Computed values

Compound & Symmetry & Functional & Remark & Result & experiment \\
\hline
cubic Yb3PbB & Pm-3m, cubic & DFT-r2SCAN & - & ΔEf -0.32 eV atom⁻¹ & - \\
triclinic Mn2FeMoO6 & P1, triclinic & r2SCAN+U & - & site magnetic moment (max.) 4.09 μB; μ0M 0.42 T; energy advantage of parallel spin alignment over the best alternative arrangement -64 meV per magnetic atom & Mn2FeMoO6 (R3): ordered moment = 3.8 μB (for Mn, 10 K, powder neutron diffraction) \\
monoclinic LiW2BO8 & Pc, monoclinic & DFT-r2SCAN & - & calculated direct gap Eg^dir 2.83 eV & - \\
NaIrSi3 & I4mm & DFT-r2SCAN & - & net spin moment 0.00 μ_B/atom & - \\
cubic Cu2MnTe2 & F-43m, cubic & r2SCAN+rVV10 & - & ΔEf -0.23 eV atom⁻¹ & - \\
TbRu2Si2 & I4/mmm & DFT-r2SCAN & 4f moments left out & net spin moment 0.00 μ_B/atom & - \\
MgBe2As2 & P-3m1 & diffusion Monte Carlo on cohesion (with LDA's fixed nodes, against r2SCAN) & - & ΔE_coh (DMC − DFT) -0.20 eV atom⁻¹ & - \\
CsNb4Cl11 & Pmma & r2SCAN+rVV10 & - & net spin moment 0.00 μ_B/atom & - \\
layered LiRhO2 & - & r2SCAN+rVV10 & - & average volume per atom 9.3 A^3/atom & - \\
MoB2O6 & Pmn21 & DFT-r2SCAN & - & crystal density 3.21 g/cm^3; decomposition energy ΔEd (compound minus competing phases) 42 meV per atom; E_coh 6.19 eV atom⁻¹ & - \\
triclinic CsLiZn2Br6 & P1, triclinic & r2SCAN+rVV10 & - & average volume per atom 30.0 A^3/atom & - \\
K2SrFeH6 & Fm-3m & DFT-PBE & - & average volume per atom 13.3 A^3/atom & - \\
trigonal KAu3S2 & P-3m1, trigonal & DFT-HSE06 & - & calculated band gap 2.31 eV & - \\
KPbNbTcO6 & F-43m & DFT-HSE06 & - & average volume per atom 12.6 A^3/atom & - \\
orthorhombic Fe2Mo2O5F3 & Amm2, orthorhombic & r2SCAN+U & - & crystal density 5.17 g/cm^3; decomposition energy ΔEd (compound minus competing phases) 62 meV per atom & - \\
hexagonal U2Ta & P6/mmm, hexagonal & DFT-r2SCAN & - & bulk modulus B0 161 GPa & - \\